Calculated properties

compound; symmetry; case; functional; average volume per atom [Å³/atom]; measured
Sr2CaWO6; I4/m; -; DFT (r2SCAN); 13.8; Sr2CaWO6 (P21/c): volume 13.84 Å³/atom (293 K, diffraction)
RhTiSbO6; P312; -; DFT (r2SCAN); 10.6; -
ordered Mg0.8Cd0.2Se; P3m1, #156; -; DFT (r2SCAN); 26.8; -
mercurous tungstate; C2/c, #15; -; r2SCAN+U; 16.4; -
gallium vanadate; I-4, #82; -; hybrid DFT (HSE06); 20.4; -
Ca2PF; Pnma, #62; -; hybrid DFT (HSE06); 21.0; -
Hg4BeSe5; I-4; -; r2SCAN+rVV10; 26.0; -
Y3InS6; Cmc2_1, #36; -; DFT (r2SCAN); 23.7; -
InGe2Sb; I-42d, #122; -; r2SCAN+rVV10; 28.7; -
NdCu3S3; R-3; -; hybrid DFT (HSE06); 18.7; -
Y2In; P6_3/mmc, #194; -; revTPSS; 27.7; volume 28.26 Å³/atom (diffraction)
GaAl2P3; Cc, #9; -; HSE06+D3; 19.8; -
Na2CrF4; P2_1/c, #14; -; r2SCAN+U; 12.6; volume 12.92 Å³/atom (diffraction)
Ba5Sb3; P63/mcm; no spin; DFT (r2SCAN); 43.6; -
CuSi2P3; Cc, #9; -; hybrid DFT (HSE06); 17.9; -
Ca2Cu(PO4)2; P-1, #2; -; r2SCAN+U+rVV10; 12.7; -